Formula, Space group, Case, Theory, Remark, Result, measured
CaSe2 (210), "Pa-3, No. 205", -, r2SCAN, -, surface formation energy 0.51 J m-2, -
AlHfMo3O8, P63mc, (0001) surface, r2SCAN+U, may be polar, surface formation energy 1.65 J m-2, -
LaZnO (10-11), "R-3m, No. 166", -, r2SCAN, -, surface formation energy 0.77 J m-2, -
Li5MgB5, "P-6m2, No. 187", -, r2SCAN, -, formation energy per atom -0.14 eV atom⁻¹, -
Y3Sb2Te3, "I4/mmm, No. 139", no spin, r2SCAN+rVV10, -, density ρ 6.20 g/cm3; E_coh per atom 4.67 eV atom⁻¹; density of states at the Fermi level 0.15 per eV per atom, -
La4Hf3O12, R-3, (2-1-13) surface, r2SCAN, -, surface formation energy 1.30 J m-2, -
LiZr3TaN6, "C2, No. 5", "gap: own, wavelength: 248, period: 100, width: 30, height: 150", "Meep, on r2SCAN", -, polarization extinction ratio (PER) of the wire grid at 248 nm 37.4 dB; WGP transmission T (λ = 248 nm) 44 %, -
SnSi4, "Cmcm, No. 63", -, r2SCAN, -, modulus of elasticity in shear 50 GPa; Young's modulus E 124 GPa, -
CaBi2O6, "P-31m, No. 162", -, QSGW with the vertex, -, fundamental gap from vertex-corrected quasiparticle self-consistent GW 3.55 eV; smallest direct gap in vertex-corrected quasiparticle self-consistent GW 3.70 eV, -
In3Ir4Sb3Te6, R3, -, an optimally tuned hybrid (PBE-based), -, tuned fraction of short-range exact exchange 8.9 %; spread of the WF selected for tuning 2.21 Å², -
FeCoPt, I4mm, (110) surface, r2SCAN, -, surface formation energy 2.11 J m-2, -
Ag2Ga2Te3Se, "C2, No. 5", -, "r2SCAN+rVV10 with the gap of HSE06, with independent particles", -, highest principal refractive index n_max (1550 nm) 3.04, -
K3Bi2InS6, "R-3m, No. 166", -, r2SCAN+rVV10, -, average volume per atom 25.8 Å³ per atom, -
double perovskite Ba2MnWO6, Fm-3m, temperature: 300, Boltzmann equation in r2SCAN+U, -, mean phonon Γ/ω at 300 K (r2SCAN+U BTE) 2.23 %; κ_C/(κ_P + κ_C) at T = 300 K (r2SCAN+U phonon BTE) 7.88 %, -
Sr6YGa(BO3)6, "R-3, No. 148", -, r2SCAN, -, theoretical band-gap energy 5.42 eV, -
CoSn3F3, "Pm-3m, No. 221", -, r2SCAN+rVV10, -, ¹¹⁹Sn QS 5.57 mm/s, -
SrLa2ThB4O12, "P-1, No. 2", temperature: 300, "Boltzmann equation in PET-MAD, on a structure that the potential relaxed and DFT didn't", -, "relative weight of the Wigner coherence term in κ_lat at 300 K (BTE with an ML interatomic potential) 57.45 %; Γ_4ph/Γ_total of heat-carrying modes (300 K, BTE, ML potential) 18.1 %; phonon mean free path at which the normalized cumulative κ_L reaches 0.5 (BTE with an MLFF, T = 300 K) 2.0 nm; κ_lat (a axis, 300 K, MLIP-BTE) 1.02 W/mK; MLIP-based phonon thermal conductivity in the b direction at 300 K from Boltzmann transport theory 0.82 W/mK; phonon thermal conductivity along the c axis at 300 K from the BTE with an ML potential 0.99 W/mK", -
CsBaSb, "Pnma, No. 62", -, r2SCAN+rVV10, -, formation energy per atom -1.02 eV atom⁻¹, -
RbSnBi, C2221, temperature: 300, r2SCAN, -, c-axis lattice thermal conductivity at 300 K from the Boltzmann transport equation with r2SCAN 0.25 W/mK, -
CuFeSe2, "P-42m, No. 111", -, HSE06, -, theoretical minimum direct energy gap 1.60 eV, -
Na9CoGe6O18, "R3c, No. 161", -, HSE06, -, theoretical band-gap energy 4.61 eV, -
LiZnGeTaN4, "I-4, No. 82", "gap: HSE06, wavelength: 589, thickness: 500", "r2SCAN with independent particles and HSE06's gap, at 589 nm", -, sub-direct-gap refractive index n(589 nm) 2.41; optical birefringence at λ = 589 nm (provided ħω is below the direct bandgap) 0.135, -
CrO2, "Pbcn, No. 60", -, r2SCAN, -, average volume per atom 9.3 Å³ per atom, CrO2 (P42/mnm): volume = 9.50 Å³/atom (diffraction)
PbTaO3F, "P2_1/c, No. 14", temperature: 300, Boltzmann equation in r2SCAN, -, "r2SCAN BTE lattice thermal conductivity at 300 K, averaged over x, y and z 0.87 W/mK; 300 K lattice thermal conductivity (LTC) in the lowest-κ direction from r2SCAN Boltzmann transport calculations 0.78 W/mK; r2SCAN Boltzmann-transport lattice thermal conductivity anisotropy (highest/lowest direction) at 300 K 1.20; mean phonon Γ/ω (r2SCAN, 300 K) 4.9 %; relative coherence contribution to the lattice thermal conductivity at 300 K (r2SCAN) 53 %", -